LiGeTaO5 (C2/c): calculated and measured properties

Volume: lab: 12.53 Å³/atom (293 K, diffraction); 12.59 Å³/atom (diffraction) | calculated: r2SCAN 12.54 Å³/atom; SevenNet-l3i5 (machine-learned potential) 13 Å³/atom; HSE06 12.55 Å³/atom; PBEsol 12.6 Å³/atom; PBE 12.81 Å³/atom; MACE-MPA-0 (machine-learned potential) 12.63 Å³/atom; PET-OMat-S (machine-learned potential) 12.95 Å³/atom